First-principles data

orthorhombic InGaO₃ (space group Cmc2₁) by HSE06+D3(BJ) → mean atomic volume 12.2 Å³ per atom [experimental value: InGaO3 (P63/mmc): volume 11.42 Å³/atom (diffraction)]
rhombohedral germanium monoselenide (space group R3̄m), +3.6% shear deformation between [11̄00] and [112̄0] by r²SCAN+rVV10 → average nearest-neighbor distance 2.521 angstrom, shortest Se–neighbor distance in the first coordination shell 2.521 angstrom, longest Se–X distance (X = first-shell neighbor) 2.578 angstrom
monoclinic Sn₅PbS₂Se₄ (space group C2/m) by r²SCAN → formation energy per atom -0.44 eV/atom
BeCd2ZnS4 (space group R3m), +2.4% uniaxial strain along [11-20], other dimensions held by DD-RSH-CAM → calculated E_gap 3.09 eV
tetragonal BeCu₂SiS₄ (space group I4̄2m), +1% biaxial strain parallel to (100) by DFT-LDA → calculated min. direct gap 1.410 eV
hexagonal Ta₄V₃ (space group P6/mmm) by TPSS (remark: doubtful: it includes the strain energy of another functional's geometry) → formation energy per atom -0.03 eV/atom
rhombohedral ordered Cu₃Se₀.₅S₁.₅ (space group R3) by vdW-DF3-opt2 → formation energy per atom -0.17 eV/atom
tetragonal cadmium sulphide (space group P4₂/mnm), uniaxial strain ε = -1.2% along [110] by r²SCAN+D4 (remark: without LO-TO splitting) → ω_max(Γ) 318 cm⁻¹ [experimental value: CdS (F-43m): highest zone-centre phonon 246 cm⁻¹ (film, 4.1 nm, 100 K, in situ resonant Raman)]
cubic CrIr₃ (space group Pm3̄m) by vdW-DF → total magnetic moment per atom 0.33 μB per atom
BaAuAgSnGe (space group C2) by r²SCAN → mean atomic volume 24.8 Å³ per atom
tetragonal HfCo₂B₂ (space group I4/mmm) by PET-OMat-S (machine-learned potential) → formation energy per atom -0.68 eV/atom
tetragonal TiNbZn₆ (space group P4/mmm) by PET-OMat-S (machine-learned potential) → mean atomic volume 15.2 Å³ per atom
triclinic ordered As₂Se₀.₅S₀.₅ (space group P1̄) by rVV10 → Hill shear modulus 13.42 GPa, E_VRH 33.89 GPa, Hill-averaged Poisson ratio 0.263
rhombohedral ordered K₀.₅Na₀.₅BaBr₃ (space group R3), -1.5% biaxial strain parallel to (0001) by r²SCAN → total energy per atom referenced to zero strain 1.182 meV atom⁻¹, avg. in-plane stress (+ = tension) -0.316 GPa
tetragonal ZrNbSb (space group I4/mmm) by r²SCAN+D3(BJ)+SOC → formation energy per atom -0.66 eV/atom
rhombohedral barium fluorosilicate (space group R3̄) by r²SCAN → mean atomic volume 13.5 Å³ per atom [experimental value: BaSiF6 (R-3m): volume 13.08 Å³/atom (diffraction)]
hexagonal NaSnN (space group P6₃mc) by rev-vdW-DF2 → lowest zone-centre optic mode frequency (negative when imaginary) 36.87 cm⁻¹
orthorhombic CrFePd₈Au₂ (space group Fmmm) by r²SCAN (remark: not the ground state) → average bond length from Cr to its 12 closest atoms 2.741 angstrom
triclinic Cs₃RbTlBr₅ (space group P1) by r²SCAN → ε(0) 7.8
orthorhombic MoCo₂ (space group Immm), under biaxial strain of +3% in the (001) plane, other dimensions fixed by r²SCAN → total magnetic moment per atom 0.87 μB per atom
tetragonal Cs₂PoI₆ (space group I4/m), +1.5% biaxial strain parallel to (001) by r²SCAN → lattice constant a 8.600 angstrom, lattice parameter c 11.84 angstrom, crystal density 4.690 g cm⁻³, average nearest-neighbor distance 3.285 angstrom, shortest Po–neighbor distance in the first coordination shell 3.008 angstrom, longest Po–X distance (X = first-shell neighbor) 3.015 angstrom
tetragonal Sc₃Ag₂Zn (space group P4/mmm) by GGA-PBEsol → crystal density 6.100 g cm⁻³, average nearest-neighbor distance 2.893 angstrom, lattice constant a 3.346 angstrom, lattice parameter c 10.11 angstrom, average of the 8 shortest interatomic distances from the Ag site 2.927 angstrom
monoclinic Sc₂YGaN₄ (space group C2/m) by PET-OMat-S (machine-learned potential) → lowest zone-centre optic mode frequency (negative when imaginary) -92.79 cm⁻¹
orthorhombic Ag₂CdPbS₂Se₂ (space group Fmm2) by GGA-PBEsol (remark: without LO-TO splitting) → ω_max(Γ) 265 cm⁻¹